Calculated properties

1. HfSe2, two-dimensional structure: PBE+SOC calculated lowest direct band-gap energy E_dir 1.183 eV
2. ordered HfS1.75Se0.25 in P3m1: revPBE calculated lowest direct band-gap energy E_dir 0.959 eV
3. Li2TaNbS6 in R3, -2% biaxial strain parallel to (0001): HSE06@PBE calculated lowest direct band-gap energy E_dir 1.749 eV
4. ZrSiO4 in I41/amd, +0.5% biaxial strain in the (100) plane: SCAN calculated lowest direct band-gap energy E_dir 5.419 eV
5. Pb2SiSe4 in P21/c, +0.75% biaxial strain in the (001) plane: HSE06@PBE calculated lowest direct band-gap energy E_dir 2.110 eV
6. LaYAl2O6 in I-42m, at 4.5 GPa: HSE06@PBE calculated lowest direct band-gap energy E_dir 5.469 eV
7. Ge3Si3N8 in Imm2, +2% biaxial strain in the (001) plane: PBE0@PBE calculated lowest direct band-gap energy E_dir 3.982 eV
8. HfO2 in I4_1/amd, in the TiO2 lattice: PBE0 calculated lowest direct band-gap energy E_dir 7.144 eV [lab value: unstrained HfO2 (monoclinic, P21/c): smallest direct gap = 5.61 eV (powder, 300 K, diffuse reflectance)]
9. monoclinic AlNbO4: RPBE calculated lowest direct band-gap energy E_dir 3.907 eV
10. ordered GaSe0.5S0.5, two-dimensional structure: HSE calculated lowest direct band-gap energy E_dir 3.462 eV
11. Lu2InGaO6 in P-3m1: WC calculated lowest direct band-gap energy E_dir 1.109 eV
12. WMoS4, sheet: HSE calculated lowest direct band-gap energy E_dir 2.239 eV
13. ordered Ge2.5Si0.5N4 in Pm, +2% biaxial strain parallel to (100): PBE+D3(BJ) calculated lowest direct band-gap energy E_dir 2.410 eV
14. In2GaAlO6 in P-6m2, -2.25% biaxial strain in the (0001) plane, other dimensions held: PBE0@PBE calculated lowest direct band-gap energy E_dir 4.577 eV
15. MoSeTe in P63mc: GW (G0W0 from PBE) calculated lowest direct band-gap energy E_dir 1.637 eV
16. InAl5Sb6 in P3m1: HSE06@PBE calculated lowest direct band-gap energy E_dir 1.194 eV